First-principles data

Task: estimate the DFT-r2SCAN result for HgZn2Te3 (P3m1).
Answer: lowest optical phonon at the zone centre (negative if imaginary) 24.16 cm⁻¹

Q: What does DFT-r2SCAN give for copper indium oxide (R-3m, #166) (in the CuTlO2 lattice)?
A: The lowest optical phonon at the zone centre (negative if imaginary) is 121.5 cm⁻¹.

Q: What does DFT-r2SCAN give for α-TiPd?
A: The lowest optical phonon at the zone centre (negative if imaginary) is 77.12 cm⁻¹.

Q: What does DFT-r2SCAN give for MnRe3Ga4Si4 (I4mm, #107) (under uniaxial strain of -1.5% in the [110] direction)?
A: The lowest optical phonon at the zone centre (negative if imaginary) is 108.5 cm⁻¹.

Task: estimate the SOGGA11 result for Ga2AlNAs2 (I-4m2, #119) (at 10 gigapascals).
Answer: lowest optical phonon at the zone centre (negative if imaginary) 22.98 cm⁻¹

Q: What does DFT-r2SCAN give for CaPtCu2 (R3m, #160)?
A: The lowest optical phonon at the zone centre (negative if imaginary) is 77.51 cm⁻¹.

Task: estimate the DFT-HSE06 result for BiMoN3 (Cmcm, #63).
Answer: lowest optical phonon at the zone centre (negative if imaginary) -36.80 cm⁻¹

Task: estimate the EAM (force field) result for TaPd (P4/nmm, #129) (+1.6% strain along the [100] axis, no transverse cell relaxation).
Answer: lowest optical phonon at the zone centre (negative if imaginary) 110.2 cm⁻¹

Task: estimate the DFT-r2SCAN result for spinel zinc gallate (under uniaxial strain of -1.5% in the [111] direction).
Answer: lowest optical phonon at the zone centre (negative if imaginary) 131.7 cm⁻¹, mean electronic relative permittivity 3.834, long-wavelength refractive index (mean over directions) 1.958 and birefringence (extraordinary less ordinary index) -0.014
Experimentally, unstrained ZnGa2O4 (Fd-3m) has an electronic permittivity of 3.78 (single crystal, infrared ellipsometry). Experimentally, unstrained ZnGa2O4 (spinel, Fd-3m) has a refractive index of 1.948 (single crystal, at 600 nm, ellipsometry).

Q: What does DFT-HSE06 give for Cu2IrHg (P4/mmm, #123)?
A: The lowest optical phonon at the zone centre (negative if imaginary) is 99.24 cm⁻¹.

Task: estimate the MACE-MPA-0 (machine-learned potential) result for Ti2TaAlC2 (P3m1, #156).
Answer: lowest optical phonon at the zone centre (negative if imaginary) 51.08 cm⁻¹

Q: What does DFT-PBEsol give for zinc tungstate (I41/a, #88)?
A: The lowest optical phonon at the zone centre (negative if imaginary) is -92.65 cm⁻¹, the mean electronic relative permittivity is 5.359, the long-wavelength refractive index (mean over directions) is 2.315 and the birefringence (extraordinary less ordinary index) is -0.145.
As measured, ZnWO4 (P2/c) has a refractive index of 2.19 (single crystal, at 633 nm).

Task: estimate the DFT-HSE06 result for Zr3C2 (R-3c, #167).
Answer: lowest optical phonon at the zone centre (negative if imaginary) 146.4 cm⁻¹

Q: What does DFT-PBEsol give for Ti2RuNiAl2 (P-6m2)?
A: The lowest optical phonon at the zone centre (negative if imaginary) is -66.71 cm⁻¹.

Q: What does PBEsol+D3 give for alpha-MgCl2 (R-3m) (+1.8% shear strain between [1-100] and [11-20])?
A: The lowest optical phonon at the zone centre (negative if imaginary) is 162.2 cm⁻¹.

Q: What does PET-OMat-S (machine-learned potential) give for V3Cu (Cmmm, #65) (at 20 gigapascals)?
A: The lowest optical phonon at the zone centre (negative if imaginary) is 104.1 cm⁻¹.

Task: estimate the DFT-HSE06 result for ordered Al0.5Ga1.5NSb (P3m1, #156).
Answer: lowest optical phonon at the zone centre (negative if imaginary) -34.86 cm⁻¹

Q: What does DFT-r2SCAN give for antifluorite magnesium silicide (+3% biaxial strain parallel to (110))?
A: The lowest optical phonon at the zone centre (negative if imaginary) is 236.8 cm⁻¹.

Q: What does DFT-PBEsol give for NbRuPtPd (Pmmm, #47) (remark: doubtful: differences from other cells or methods may come from unequal k-meshes, smearings or other settings)?
A: The lowest optical phonon at the zone centre (negative if imaginary) is 118.2 cm⁻¹.

Task: estimate the SevenNet-0 (machine-learned potential) result for Ga2NAs (P3m1, #156) (under biaxial strain of +1.5% in the (11-20) plane, other dimensions fixed).
Answer: lowest optical phonon at the zone centre (negative if imaginary) 45.26 cm⁻¹

Q: What does DFT-PBEsol give for ordered In0.25Al0.75As0.25Sb0.75 (R3m, #160) (in the GaAl3AsSb3 lattice)?
A: The lowest optical phonon at the zone centre (negative if imaginary) is 26.70 cm⁻¹.

Task: estimate the CHGNet 0.3.0+D3(BJ) (machine-learned potential) result for Sr2PbO4-type cadmium orthostannate (sheared by +1.2% between the [001] and [010] axes).
Answer: lowest optical phonon at the zone centre (negative if imaginary) 58.31 cm⁻¹

Task: estimate the MACE-MPA-0 (machine-learned potential) result for Mg3ZnSi2O8 (Cm) (+2% uniaxial strain along [001]).
Answer: lowest optical phonon at the zone centre (negative if imaginary) 71.93 cm⁻¹

Task: estimate the DFT-PBEsol result for Ca2MgB2O6 (C2/m, #12).
Answer: lowest optical phonon at the zone centre (negative if imaginary) 98.00 cm⁻¹, mean electronic relative permittivity 3.282 and long-wavelength refractive index (mean over directions) 1.812